When NbMn4Co (F-43m) is calculated with HSE06 (remark: doubtful: the cell isn't fully relaxed), the net magnetization is 2.52 Bohr magnetons per atom.
We ran TASK on TlVBr6 (F-43m) and found that its computed minimum vertical band gap is 0.667 eV.
We ran PET-MAD-S 1.6 (machine-learned potential) on Pb2Cd3SeTe4 (Cm) and found that its volume per atom is 37.3 Å³/atom.
When Pt4Au3 (R3) is calculated with PBEsol, the computed energy gap is 0.00 eV.
We ran PBEsol on Al2Se3 (Pna21) (remark: doubtful) and found that its electron band mass is 0.13 m0.
We ran PET-OMat-S (machine-learned potential) on MgZrPdZn (F-43m) and found that its ΔHf is -0.50 eV/atom.
We ran PBEsol on SnSi3O8 (C2) (+3% isotropic strain within the (001) plane) and found that its a-axis length is 7.436 Å, its crystallographic density Dx is 2.760 g/cm^3, its mean nearest-neighbor separation is 1.650 Å and its longest O bond length in the first coordination shell is 1.635 Å.
When TiRu5CoAl5 (I-4m2) is calculated with PET-OMat-S (machine-learned potential), the volume per atom is 13.5 Å³/atom.
When C6H6S6 (P21/c) is calculated with rVV10, the electron band mass is 1.41 m0.
We ran EAM (force field) on PtTi4Al5 (P4/m) (+1.2% [001] uniaxial strain) (remark: doubtful: it relaxed to a cell whose proportions differ from the given one's by over 8%) and found that its E(ε) − E(0) is 0.535 meV atom⁻¹ and its uniaxial stress (tension positive) is 0.806 GPa.
When Cu2CdZrTe4 (Aem2) is calculated with r2SCAN, the volume per atom is 30.3 Å³/atom.
When MoIr2Co (Amm2) is calculated with r2SCAN, the a-axis length is 4.306 Å, the cell length b is 5.429 Å, the unit-cell edge length c is 9.353 Å, the crystallographic density Dx is 16.38 g/cm^3 and the mean nearest-neighbor separation is 2.633 Å.
When B20 NiSi (P213) is calculated with PBEsol, the computed energy gap is 0.00 eV. In experiments on NiSi (Pnma), the band gap is 0 eV (a metal, no gap).
When cubic perovskite CsCdF3 (Pm-3m) is calculated with PBEsol, the computed energy gap is 3.19 eV.
We ran r2SCAN on CeNiPb (P63/mmc) (remark: doubtful: the gap is so narrow that the bands may be crossed or inverted) and found that its computed minimum vertical band gap is 0.102 eV.
When Ag2ZnSiS4 (Pc) (+1% [001] uniaxial strain) is calculated with HSE06, the a-axis length is 6.447 Å, the cell length b is 6.575 Å, the unit-cell edge length c is 10.30 Å, the crystallographic density Dx is 4.289 g/cm^3, the mean nearest-neighbor separation is 2.262 Å and the shortest Si–X distance (X in the first shell) is 2.130 Å. Experimentally, unstrained Ag2ZnSiS4 (monoclinic, Pc) has a density of 4.366 g/cm³ (calculated from X-ray cell).